Calculated properties

As2S2Se (R3m, rhombohedral); GW (G₀W₀@r²SCAN); calculated smallest direct gap: 0.933 eV
HfZrSi2C4 (P3m1, trigonal), +4.5% biaxial (0001) strain at constant perpendicular cell length; DFT-PBEsol; onset of strong absorption (10 per μm): 1.126 eV; reflectance at 589 nm: 32.71 %; refractive index at 589 nm: 3.522; extinction coefficient at 589 nm: 0.700; refractive index at 193 nm: 1.873; extinction coefficient at 193 nm: 2.550
TiCoNi2Ge2 (P4mm, tetragonal); HSE12s; density of states within about 0.2 eV of the Fermi level: 0.262 states/eV per atom; spin polarisation near the Fermi level: -13.31 %; largest spin moment on one atom: 2.611 μB
RuCo2CuAl4 (I4/mmm, tetragonal), (001) plane strained biaxially by -1.5%; DFT-PBEsol; volume: 12.0 Å³/atom
MnAl4 (I4/m); PBEsol+DMFT; largest lasting moment of a d shell in the paramagnet: 1.442 μB; largest instantaneous moment of a d shell: 2.315 μB; mass enhancement of the quasiparticles: 2.977
Mg2Al2ZnS6 (C2/m, monoclinic); BEEF-vdW; volume: 18.3 Å³/atom
AuCu2Li (I-4m2, tetragonal); DFT-HSE06; volume: 13.6 Å³/atom
Mo2Ru3 (P3m1), at 4 GPa; rSCAN; density of states within about 0.2 eV of the Fermi level: 0.867 states/eV per atom
NiB4 (R-3m, rhombohedral), (0001) plane strained biaxially by +1.6%; DFT-r2SCAN; strain normal to the (0001) plane: -0.931 %
C6H21AlN3P (Cc, monoclinic); rVV10; volume: 9.0 Å³/atom
ScGe2InTe5 (P3m1, trigonal), keeping the ScGe2BiTe5 lattice; optPBE-vdW (remark: doubtful: the gap is so narrow that the bands may be crossed or inverted); calculated band gap: 0.05 eV
wurtzite-derived beryllium silicon nitride, (010) plane strained biaxially by -1.5%; DFT-r2SCAN; hole mass (harmonic mean over directions): 0.763 m_e; energy relative to the unstrained cell: 7.089 meV/atom; mean in-plane stress, positive in tension: -8.786 GPa
ZrPd2Sb (P63/mmc, hexagonal), keeping the ZrNi2Sb lattice; DFT-PBEsol; elastic constant C33: 410.1 GPa; elastic constant C44: 86.62 GPa; Poisson's ratio (Hill average): 0.385; longitudinal speed of sound in a polycrystal: 6.148 km/s; transverse speed of sound in a polycrystal: 2.657 km/s; elastic Debye temperature: 358.4 K
RuCu3Al5 (I-4m2); PET-OMat-S (machine-learned potential); lowest optical phonon at the zone centre (negative if imaginary): 93.19 cm⁻¹
rock-salt InP (Fm-3m), +1.6% uniaxial strain along [110]; GAM; volume: 21.9 Å³/atom; vs experiment: unstrained InP (F-43m): volume 25.03 Å³/atom (diffraction)
PbHgSe2 (R-3m, rhombohedral); DFT-HSE06 (remark: doubtful: it includes the strain energy of another functional's geometry); energy relative to the P3m1 structure: 80.79 meV/atom